{"compound": "Mo3CrS4Se4", "space_group": "P3m1", "system": "+1.6% uniaxial strain along [11-20]", "method": "rVV10", "volume per atom [A^3/atom]": 19.6}
{"compound": "CaCu₅", "space_group": "#216", "method": "GGA-PBEsol", "volume per atom [A^3/atom]": 13.9}
{"compound": "GeTiO₄", "space_group": "#186", "method": "GGA-PBEsol", "volume per atom [A^3/atom]": 22.6}
{"compound": "VWSi4", "space_group": "C2/m", "system": "+2% uniaxial strain along [010]", "method": "GGA-PBEsol", "volume per atom [A^3/atom]": 13.0}
{"compound": "La₂YAlO₆", "space_group": "#6", "method": "SevenNet-l3i5 (machine-learned potential)", "volume per atom [A^3/atom]": 17.2}
{"compound": "CuIn₂Al₃O₈", "space_group": "#8", "system": "-1.5% isotropic strain within the (001) plane", "method": "MACE-MPA-0 (machine-learned potential)", "volume per atom [A^3/atom]": 11.2}
{"compound": "SnSTe", "space_group": "#160", "method": "PBE+D3(BJ)", "volume per atom [A^3/atom]": 25.2}
{"compound": "Ge₅SnN₈", "space_group": "#6", "system": "-0.5% isotropic strain within the (100) plane", "method": "r²SCAN", "volume per atom [A^3/atom]": 12.9}
{"compound": "Co4GeSn", "space_group": "P-6m2", "system": "at 7.5 GPa", "method": "GGA-PBEsol", "volume per atom [A^3/atom]": 11.8}
{"compound": "Si₃GeSn₂", "space_group": "#44", "system": "+2% isotropic strain within the (001) plane", "method": "DFT-LDA", "volume per atom [A^3/atom]": 24.4}
{"compound": "BaSrHfTiO₆", "space_group": "#129", "system": "-2.25% isotropic strain within the (001) plane", "method": "r²SCAN", "volume per atom [A^3/atom]": 12.9}
{"compound": "scandium aluminate", "space_group": "#74", "method": "GGA-PBEsol", "volume per atom [A^3/atom]": 9.5, "expt.": "ScAlO3 (Pnma): volume 9.30 Å³/atom (283 K, diffraction)"}
{"compound": "Ga₄Al₄As₇Sb", "space_group": "#6", "system": "-2% uniaxial strain parallel to [001]", "method": "GGA-PBEsol", "volume per atom [A^3/atom]": 23.2}
{"compound": "orthorhombic platinum silicide", "space_group": "#62", "method": "revTPSS", "volume per atom [A^3/atom]": 14.8, "expt.": "volume 14.95 Å³/atom (diffraction)"}
{"compound": "Zr₂S₃Se", "space_group": "#187", "method": "GFN1-xTB (tight binding)", "remark": "doubtful: it relaxed to a cell whose proportions differ from the given one's by over 8%", "volume per atom [A^3/atom]": 21.8}
{"compound": "gallium", "space_group": "#64", "method": "GGA-PBE", "volume per atom [A^3/atom]": 20.5, "expt.": "volume 19.47 Å³/atom (diffraction)"}
{"compound": "anatase hafnium oxide", "method": "vdW-DF-C09", "volume per atom [A^3/atom]": 14.0, "expt.": "HfO2 (P21/c): volume 11.53 Å³/atom (diffraction)"}
{"compound": "BiNb₂SbS₄", "space_group": "#164", "method": "GGA-PBE", "volume per atom [A^3/atom]": 21.6}
{"compound": "RuNbO₄", "space_group": "#65", "method": "SevenNet-0 (machine-learned potential)", "volume per atom [A^3/atom]": 11.6}
{"compound": "19H-silicon carbide", "system": "+0.5% isotropic strain within the (10-10) plane", "method": "SevenNet-0 (machine-learned potential)", "volume per atom [A^3/atom]": 10.6, "expt.": "unstrained SiC (P3m1): volume 10.34 Å³/atom (diffraction)"}
{"compound": "θ-TaN", "space_group": "P-6m2", "system": "+2.4% uniaxial strain along [0001]", "method": "r²SCAN", "volume per atom [A^3/atom]": 10.9, "expt.": "unstrained TaN (P-6m2): volume 10.78 Å³/atom (diffraction)"}
{"compound": "magnesium titanate", "space_group": "#12", "method": "r²SCAN", "volume per atom [A^3/atom]": 11.5, "expt.": "MgTiO3 (R-3): volume 10.25 Å³/atom (diffraction)"}
{"compound": "yttrium scandate", "space_group": "#167", "method": "GGA-PBEsol", "volume per atom [A^3/atom]": 12.3}
{"compound": "CsCl-type nickel monoaluminide", "system": "+1% uniaxial strain parallel to [111]", "method": "GGA-PBEsol", "volume per atom [A^3/atom]": 11.8, "expt.": "unstrained NiAl (Pm-3m): volume 11.96 Å³/atom (diffraction)"}